First-principles data

Within r2SCAN+rVV10, a sheet of SnI2 (space group C2/m) (2 layers) is found to have an electron affinity of 3.7 eV.
Within DFT-r2SCAN, a neutral Ti vacancy (6-fold site) in Sb5Ti10V (space group C2, no. 5) (32-atom cell) is found to have a mean outward shift of the defect site's first shell of neighbours of -0.119 Å and a largest shift of a host atom of 0.197 Å.
A Cr-for-Ge substitution in germanium disulphide (GeS2) (space group P4_2/nmc, no. 137) (1 in 8) was studied in r2SCAN+SOC, where its calculated gap between filled and empty levels equals 0.049 eV.
Within DFT-HSE06, a Mn-for-Ti substitution (next to 5 C and 1 N) in CNNbTi (space group C2/m, no. 12) (1 in 12) is found to have a density of states within about 0.4 eV of the Fermi level of 0.279 states/eV per atom, a spin polarisation near the Fermi level of 0.83 %, a net spin moment of the cell of 4.384 μB and a largest spin moment on one atom of 3.797 μB.
Within DFT-r2SCAN, a (110)-oriented surface of Pd4RhSc5 (space group P4/mmm, no. 123) (9.2 Å film) is found to have a work function of 3.7 eV.
A Zn-for-Li substitution (site 2 of 3) in Li7O6Ta (space group R3, no. 146) (1 in 14) was studied in DFT-HSE06, where its lattice constant a equals 5.586 Å, its lattice constant c equals 15.07 Å, its mean distance from the doped site to its 4 nearest neighbours equals 2.158 Å and its change in volume per atom equals 4.907 %.
AgAl5Co2Cu2 (space group Cm, no. 8) was studied in DFT-PBEsol, where its bulk modulus equals 137 GPa.
Within MACE-MPA-0 (machine-learned potential), As2FePtZr2 (space group I-42d, no. 122) is found to have a bulk modulus of 153 GPa.
Within BEEF-vdW, Hf2NiGeSi (space group C2/m) is found to have a calculated band gap of 0.0 eV.
Within DFT-PBEsol, AgAu3Pd3 (space group P6_3/m, no. 176) is found to have an elastic constant C33 of 273.8 GPa, an elastic constant C44 of 34.06 GPa, a Poisson's ratio (Hill average) of 0.379, a longitudinal speed of sound in a polycrystal of 3.958 km/s, a transverse speed of sound in a polycrystal of 1.749 km/s and an elastic Debye temperature of 233.7 K.
Sr3AlO (space group Pm-3m) was studied in SevenNet-l3i5 (machine-learned potential), where its bulk modulus equals 39 GPa.
Within DFT-r2SCAN, a Pb-for-Bi substitution in Ba4Bi3O12Sc (space group Im-3m, no. 229) (1 in 6) is found to have a substitution energy of 0.1 eV.
Within PET-MAD-S 1.6+D3(BJ) (machine-learned potential), neutral antisite P on the Ga sublattice in ordered In0.5Ga0.5BP2 (space group Amm2, no. 38) (32-atom cell, from the pure elements) is found to have a formation energy of 2.2 eV.
Within HSEsol, Mg4Se3S (space group R3m) is found to have an energy of mixing from MgSe and MgS in the I-43m structure of 1.654 meV/atom.
Within DD-RSH-CAM, Fe substituting for In in In2Si2O7 (space group Fd-3m) (1 in 8) is found to have a calculated widest gap near the Fermi level of 5.270 eV, a calculated gap between filled and empty levels of 5.270 eV, a net spin moment of the cell of 5 μB and a largest spin moment on one atom of 4.389 μB.
A (001)-oriented surface of Sc3Se (space group Cmcm, no. 63) (16.9 Å film) was studied in DFT (LDA), where its work function equals 3.2 eV.
Within DFT-r2SCAN, Al3BGaInP6 (space group Cm, no. 8) is found to have a volume of 20 Å³/atom.
Within DFT-HSE06, a Hf-for-Nb substitution in fergusonite gadolinium orthoniobate (1 in 4) is found to have a calculated widest gap near the Fermi level of 4.273 eV, a calculated gap between filled and empty levels of 0.386 eV, a net spin moment of the cell of 27 μB and a largest spin moment on one atom of 6.949 μB. In the lab, undoped GdNbO4 (monoclinic fergusonite, C2/c) shows a band gap of 4.93 eV (powder, UV-vis diffuse reflectance).
Within DFT-r2SCAN, a Sn-for-As substitution in chalcopyrite magnesium silicon arsenide (5% Sn) is found to have a net spin moment of the cell of 1 μB and a largest spin moment on one atom of 0.202 μB.
Sc2PdCuAl4 (space group Amm2) was studied in DFT-r2SCAN, where its density of states within about 0.4 eV of the Fermi level equals 0.330 states/eV per atom.
SrAgBi (space group F-43m) was studied in DFT-PBEsol, where its shear modulus (Hill average) equals 21.26 GPa, its Young's modulus (Hill average) equals 55.12 GPa, its elastic constant C11 equals 76.30 GPa, its elastic constant C12 equals 29.61 GPa, its elastic constant C44 equals 19.97 GPa and its Poisson's ratio (Hill average) equals 0.297.
Within r2SCAN+rVV10, a Ga-for-Zn substitution in MnO2S2Sr2Zn (space group Cm, no. 8) (1 in 4) (remark: doubtful) is found to have a net spin moment of the cell of 0.125 μB and a largest spin moment on one atom of 3.888 μB.
Within WC, a Ta-for-vanadium substitution (next to 2 Ti, 3 V and 9 W) in Ti2V5W5 (space group P3m1, no. 156) (1 in 15) is found to have a density of states within about 0.4 eV of the Fermi level of 1.191 states/eV per atom.
A (010)-oriented surface of CaFHO (space group Pmn2_1, no. 31) (11.1 Å film) was studied in HISS, where its electron affinity equals 1.1 eV.
A Te-for-Se substitution in Hf2PtS5Se (space group P3m1, no. 156) (1 in 4) was studied in r2SCAN+D3(BJ), where its lattice constant a equals 3.619 Å, its lattice constant c equals 17.16 Å, its mean distance from the doped site to its 3 nearest neighbours equals 2.853 Å and its change in volume per atom equals 1.025 %.
Within rSCAN, a neutral Rh vacancy in Li2RhGa (space group F-43m) (32-atom cell) is found to have a density of states within about 0.4 eV of the Fermi level of 0.328 states/eV per atom.
Within DFT-PBEsol, a (100)-oriented surface of CCrNTi (space group P4mm, no. 99) (10.3 Å film) is found to have a mean distance to the nearest neighbour of 1.989 Å, a distance between the film's outermost nuclei of 8.967 Å and a shortest distance between two atoms of 1.888 Å.
Within DFT (LDA), a neutral Sn vacancy (site 2 of 2) in SnSiGe2 (space group C222) (24-atom cell, from the pure elements) is found to have a formation energy of 2.6 eV.
A (100)-oriented surface of FeNiPt2 (space group I-4m2, no. 119) (7.4 Å film) was studied in DFT-PBEsol, where its calculated band gap equals 0.0 eV.
Within BLYP, a (110)-oriented surface of CrCs2F6 (space group Fm-3m, no. 225) (6.3 Å film) is found to have an ionization potential of 5.3 eV.
Mo4Sc3 (space group I4/mmm, no. 139) was studied in BEEF-vdW, where its calculated band gap equals 0.0 eV.
Bi2GaHfZr5 (space group Amm2, no. 38) was studied in PET-OMAD-S (machine-learned potential), where its volume equals 22 Å³/atom.